First-principles data

Task: estimate the HSE06, with r²SCAN's spin-orbit correction result for Cu1 Ga1 Te4 Zn2 (I-42m).
Answer: calculated absorber energy bandgap (Eg) in the photodiode 1.50 eV

Task: estimate the r²SCAN+rVV10 result for Hf1 Rh1 Zn1 (Pnma).
Answer: cell volume per atom 16.3 Å^3/atom

Q: What does HSE06 hybrid DFT give for La2 O5 Sr2 (C2/c)?
A: The calculated bandgap is 4.51 eV.

Q: What does r²SCAN+rVV10, from the optical spectrum give for Th3 Y1 (C2/m)?
A: The intraband plasma frequency is 5.08 eV.

When PbO2 (P42/mnm) is measured, the formation enthalpy is -270.06 kJ/mol (298 K).
Q: What does r2SCAN meta-GGA give for β-PbO2 (P42/mnm)?
A: The formation energy per atom is -0.96 eV per atom.

As measured, Al4SiC4 (P63mc) has a smallest direct gap of 3.2 eV (hexagonal wurtzite-type Al4SiC4, phase modulated spectroscopic ellipsometry).
Task: estimate the HSE06 hybrid DFT result for alpha-Al4SiC4.
Answer: calculated minimum vertical gap between the valence and conduction bands 2.66 eV

When AgHgSI (Pmma) is measured, the volume is 29.06 Å³/atom (diffraction).
Task: estimate the HSE06 hybrid DFT result for AgHgSI (P212121).
Answer: cell volume per atom 31.2 Å^3/atom

Task: estimate the PBEsol, on the structure from r²SCAN result for C1 Mn1 N2 (R-3m).
Answer: PBEsol high-frequency dielectric constant 7.53

Experimentally, LiInSe2 (Pna21) has a band gap of 2.83 eV (300 K, UV-vis-NIR transmission).
Q: What does HSE06+D3 give for chalcopyrite LiInSe2?
A: The calculated bandgap is 2.72 eV.

In the lab, Si3N4 (P31c) shows an optical gap of 5.6 eV (powder, diffuse reflectance edge).
Q: What does HSE06 hybrid DFT give for alpha-Si3N4?
A: The calculated minimum vertical gap between the valence and conduction bands is 6.21 eV.

Q: What does Meep, on r²SCAN give for Gd1 Ge1 Sc1 (I4/mmm)?
A: The WGP extinction ratio at 248 nm is 30.6 dB and the pass-axis transmittance of the wire grid at 248 nm is 45 %.

Q: What does r2SCAN meta-GGA give for the (20-3) surface of CrSb2S4Br (C2/m)?
A: The surface formation energy is 0.13 J m-2.